Simulation summary

formula & symmetry & case & theory & result & experiment \\
\hline
Cs$_6$OSe$_2$ & Fm$\bar{3}$m, no. 225 & - & r²SCAN+rVV10 & theoretical density 4.84 g/cm³; E$_{hull}$ (compound itself excluded from the hull) -22 meV/atom; cohesive energy per atom 2.73 eV atom⁻¹ & - \\
WFeGe & F$\bar{4}$3m, no. 216 & - & r²SCAN & net magnetization 0.00 μB per atom & - \\
Mg$_3$Ga$_4$Se$_9$ & P$\bar{3}$m1, no. 164 & - & r²SCAN+rVV10 & formation energy -0.99 eV atom⁻¹ & - \\
SrAgP & P-6m2 & - & r²SCAN+rVV10 & V/N 23.2 Å³ per atom & SrAgP (P63/mmc): volume 23.09 Å³/atom (diffraction) \\
RhSCl & Pmmn, no. 59 & - & HSE & computed direct band gap 0.90 eV & - \\
LaNi$_2$Al$_3$ & P6/mmm, no. 191 & - & r²SCAN+rVV10 & V/N 16.7 Å³ per atom & LaNi2Al3 (Cmcm): volume 17.06 Å³/atom (diffraction) \\
Rb$_2$ThO$_3$ & C2/m, no. 12 & - & HSE & computed direct band gap 4.80 eV; theoretical density 6.16 g/cm³; E$_{hull}$ (compound itself excluded from the hull) -72 meV/atom & Rb2ThO3 (rhombohedral): density 6.24 g/cm³ (X-ray density, X-ray diffraction) \\
CaNiN & P4/mmm & wavelength: 633, thickness: 10 & GGA-PBEsol & minimum plasma frequency over polarization directions 1.74 eV; reflectance R at λ = 633 nm 50 %; Q$_{LSP}$ (−ε′/ε″) at 633 nm 0.00; L* colour parameter 76; a* (redness/greenness) -4; CIELAB b* 6 & - \\
HfWC$_2$ & R$\bar{3}$m, no. 166 & - & r²SCAN & net magnetization 0.00 μB per atom & - \\
NaYSe2 & R-3m & - & r²SCAN+rVV10 & computed E$_P$ at the smallest direct gap 2.48 eV & - \\
CaPtSi & P2$_1$3, no. 198 & - & r²SCAN & mean interband contribution to Im ε between 800 and 2500 nm 24.8; mean absorption cross section per unit volume of a small sphere in water at wavelengths from 700 to 1350 nm 5.5 μm² per μm³; mean absorption cross section per unit volume of a small sphere in water at wavelengths from 400 to 700 nm 17.4 μm² per μm³ & - \\
BaNdO(BO$_3$) & R32, no. 155 & - & r²SCAN & total (electronic + ionic) dielectric constant 23.2 & - \\
Ta$_3$MoC$_4$ & Pm$\bar{3}$m, no. 221 & - & r²SCAN & theoretical density 13.04 g/cm³; E$_{hull}$ (compound itself excluded from the hull) 85 meV/atom; cohesive energy per atom 7.96 eV atom⁻¹; electronic DOS g(E$_F$) 0.40 per eV per atom & - \\
ordered Rb$_{0.5}$Li$_{0.5}$Cl & Cmcm, no. 63 & - & r²SCAN & ε$_∞$ 2.42 & - \\
Yb$_2$OF$_2$ & P$\bar{3}$m1, no. 164 & - & r²SCAN & V/N 14.0 Å³ per atom & - \\
Ca3Bi2 & P-3m1 & start: r²SCAN & GW (G0W0 from r²SCAN) & computed VBM–CBM gap 1.38 eV & - \\